First-principles data

We ran DFT (PBEsol) on the (0001) facet of SnO₂ in P3₂21, #154 (thickness t = 12.5 Å) and found that its ionization potential (IP) is 7.30 eV. In the lab, SnO2 (P42/mnm) shows an ionisation energy of 7.9 eV (valence band maximum relative to vacuum).

We ran optB86b-vdW on the (010) facet of ordered Mg₀.₅Zn₀.₅O in Pmc2₁, #26 (thickness t = 5.6 Å) and found that its ionization potential (IP) is 5.57 eV.

When the (110) facet of InSc₂N₃ in I4/mmm, #139 (thickness t = 9.2 Å) is calculated with DFT (PBE), the ionization potential (IP) is 4.07 eV.

We ran DFT (PBEsol) on a two-dimensional (2D) nanosheet of Si₃H (outermost H replaced by Cl) and found that its ionization potential (IP) is 5.63 eV.

When the (010) facet of CdSb in Pbca, #61 (thickness t = 8.2 Å) is calculated with PBE+D3(BJ), the ionization potential (IP) is 4.39 eV.

When a two-dimensional (2D) nanosheet of ordered Sn₀.₅Si₀.₂₅Ge₀.₂₅Se₂ is calculated with RPBE+D3, the ionization potential (IP) is 5.48 eV.

We ran HSE06@PBE on the (11-20) facet of Ga₃P₂As in P3m1, #156 (thickness t = 3.9 Å) and found that its ionization potential (IP) is 5.86 eV.

We ran rev-vdW-DF2 on a two-dimensional (2D) nanosheet of FeC₂N₂Te₂ in C2/m, #12 (1 monolayer) and found that its ionization potential (IP) is 4.62 eV.

When the (100) surface of α-cristobalite SiO2 in P41212 (4.9 Å film) is calculated with HSE06@PBE, the ionization potential (IP) is 9.91 eV. Experimentally, SiO2 (amorphous) has an ionisation energy of 9.4 eV.

When the (11-20) surface of Ga2NAs in R3m (3.6 Å film) is calculated with DFT (PBEsol), the ionization potential (IP) is 5.49 eV.

We ran DFT (PBE) on the (110) facet of CdTe (thickness t = 4.7 Å) and found that its ionization potential (IP) is 5.40 eV. As measured, it has an ionisation energy of 5.78 eV ((110) face).

We ran HSE06 hybrid DFT on the (11-20) facet of Cd₃S₂Se in P3m1, #156 (thickness t = 8.5 Å) and found that its ionization potential (IP) is 6.52 eV.

When the (11-20) facet of ordered Ga₀.₅Al₀.₅P in R3m, #160 (thickness t = 7.7 Å) is calculated with RPBE+D3+SOC, the ionization potential (IP) is 5.54 eV.

When the (100) surface of Cd3SSe2 in Imm2 (6.5 Å film) is calculated with r2SCAN meta-GGA, the ionization potential (IP) is 5.95 eV.

We ran r2SCAN meta-GGA on a (10-10)-oriented film of ZnS (thickness t ≈ 10 Å) and found that its ionization potential (IP) is 6.19 eV.